First-principles data

Formula	Symmetry	experiment	Method	κ_lat along the a axis at 300 K from the phonon Boltzmann equation in r2SCAN [W m⁻¹ K⁻¹]	κ_lat,b (300 K, BTE, r2SCAN) [W m⁻¹ K⁻¹]	c-axis lattice thermal conductivity at 300 K from the Boltzmann transport equation with r2SCAN [W m⁻¹ K⁻¹]	Phonon mean free path at 50% cumulative lattice thermal conductivity at 300 K (BTE, r2SCAN) [nm]	κL (avg., isotopically pure, 300 K, r2SCAN-BTE) [W m⁻¹ K⁻¹]	Γ_4ph/Γ_total of heat-carrying phonons at 300 K (r2SCAN, BTE) [%]
CaBi₂Te₄	R3̄m	-	r2SCAN+rVV10	2.76	2.76	0.84	28.6	2.14	9.0
Ba₂CdAs₂	Cmc2₁	-	r2SCAN+rVV10	2.12	1.03	1.49	31.9	1.55	5.0
chalcopyrite MgSnAs₂	I4̄2d	-	r2SCAN+rVV10	12.88	12.88	13.43	280.8	13.32	10.7
MgO	Fm3̄m	thermal conductivity = 38 W/(m K) (polycrystal, 311 K, spectroscopically pure), thermal conductivity = 52 W/(m K) (300 K, handbook value)	DFT (r2SCAN)	58.11	58.11	58.11	42.9	66.25	10.4
SmInS₃	Pmc2₁	-	DFT (r2SCAN)	4.00	1.72	2.97	36.4	2.92	6.5
TbVO4	I41/amd	-	DFT (r2SCAN)	7.88	7.88	10.03	40.1	8.60	6.0
Ra5Nb4O15	P-3m1	-	DFT (r2SCAN)	1.64	1.64	1.19	9.2	1.49	17.4
ThSe2	Pnma	-	r2SCAN+rVV10	1.81	1.53	1.56	16.6	1.66	8.6
AgZnGaTe₃	Cm	-	DFT (r2SCAN)	2.84	3.49	2.70	103.5	3.07	23.0
monoclinic InTaO₄	-	-	DFT (r2SCAN)	12.71	9.54	15.99	48.9	12.76	4.0
Y₃ScO₆	R3̄	-	r2SCAN+rVV10	13.96	13.96	12.42	101.5	13.45	2.0
double perovskite Sr₂ScTaO₆	P2₁/c	-	DFT (r2SCAN)	3.21	3.54	3.26	18.1	3.36	12.3